DFT results

HSE12s run on TaMo5 (space group P-1, #2) finished: calculated energy gap = 0.00 eV
DFT (PBEsol) run on scheelite-type HfSiO4 (space group I41/a), +2.4% biaxial strain in the (110) plane, other dimensions held finished: calculated energy gap = 4.66 eV; vs experimental value: unstrained HfSiO4 (amorphous): band gap = 6.0 eV
DFT-LDA run on Li2HfCl6 (space group P-31m) finished: calculated energy gap = 3.73 eV
optPBE-vdW run on RbSnInCl6 (space group P312, #149) finished: calculated energy gap = 2.52 eV
HSE06 hybrid DFT run on Ga2Al2PAs3 (space group Amm2, #38) finished: calculated energy gap = 1.88 eV
HISS run on AgCd2GaSe4 (space group I-42m, #121) finished: calculated energy gap = 1.81 eV; vs experimental value: AgCd2GaSe4 (Pmn21): band gap = 1.7 eV (293 K, optical absorption edge)
HISS run on YGaO3 (space group R-3c, #167), fixed LaGaO3 cell finished: calculated energy gap = 6.33 eV
HSE06 hybrid DFT run on SrBaZnN2 (space group I4mm) finished: calculated energy gap = 1.58 eV
HSEsol run on WOCl4 (space group I4) finished: calculated energy gap = 2.86 eV
DFT (PBEsol) run on CaAg3Al2 (space group Cmmm, #65) finished: calculated energy gap = 0.00 eV
HSE06+D3(BJ) run on InAlS3 (space group R3m), +2.25% biaxial strain in the (0001) plane finished: calculated energy gap = 2.65 eV
r2SCAN0 run on Cd5SeTe4 (space group R3m, #160), -3% biaxial (0001) strain at constant perpendicular cell length finished: calculated energy gap = 2.17 eV; vs experimental value: unstrained Cd5SeTe4 (alloy, F-43m): band gap = 1.43 eV (photoluminescence)
DD-r2SCANH run on CsIrTe2 (space group R-3m, #166), +0.75% uniaxial strain parallel to [0001] finished: calculated energy gap = 1.60 eV
optB88-vdW run on Ca2Au2AsSb (space group P3m1) finished: calculated energy gap = 0.00 eV
HSE06 hybrid DFT run on Ti3MoSi2 (space group Fmm2, #42) finished: calculated energy gap = 0.00 eV
HSE06 hybrid DFT run on NaBSiS4 (space group I-4, #82) finished: calculated energy gap = 4.60 eV
HSE06 hybrid DFT run on GaAl2P3 (space group P3m1), -2.4% biaxial strain in the (0001) plane finished: calculated energy gap = 2.01 eV
r2SCAN+rVV10 run on 4H-stannic sulfide, +1.12% [1-100]/[0001] shear strain finished: calculated energy gap = 1.56 eV; vs experimental value: unstrained SnS2 (4-layer polytype, P63mc): band gap = 2.22 eV (optical absorption)
DD-r2SCANH run on AuPS2 (space group Pm, #6), +2% equibiaxial strain in (100) finished: calculated energy gap = 1.67 eV
TASK run on cubic double perovskite strontium aluminum niobate finished: calculated energy gap = 3.94 eV
HSEsol run on ZrPdZnIn (space group Imm2, #44) finished: calculated energy gap = 0.00 eV
WC run on TiMoC2 (space group R3m, #160) finished: calculated energy gap = 0.00 eV
HSEsol run on aluminium antimonide finished: calculated energy gap = 1.70 eV; vs experimental value: band gap = 1.6 eV (sphalerite, 298 K)
HSE06 hybrid DFT run on NiCuIn4 (space group P4/mmm, #123), fixed NiAuIn4 cell finished: calculated energy gap = 0.00 eV
LC-ωPBE run on tripotassium orthovanadate (space group I-42m, #121), +2% equibiaxial strain in (001) finished: calculated energy gap = 10.60 eV
HSE06 hybrid DFT run on Sc3In3AlN7 (space group R3m, #160) finished: calculated energy gap = 2.24 eV
HSEsol run on NaNCO (space group Cmcm, #63) finished: calculated energy gap = 6.09 eV
evGW0@r2SCAN run on MgCdHgZnSe4 (space group Pm, #6) finished: calculated energy gap = 1.75 eV
r2SCAN+SOC run on SrMgCu2Zn2 (space group P-3m1) finished: calculated energy gap = 0.00 eV
DFT (PBEsol) run on NaPd2H (space group Fd-3m, #227) finished: calculated energy gap = 0.00 eV
TPSSh run on LuVO4 (space group P2/c) finished: calculated energy gap = 2.76 eV; vs experimental value: LuVO4 (I41/amd): band gap = 3.8 eV (single crystal)
HSE06 hybrid DFT run on ZrTiW (space group Imma, #74) finished: calculated energy gap = 0.00 eV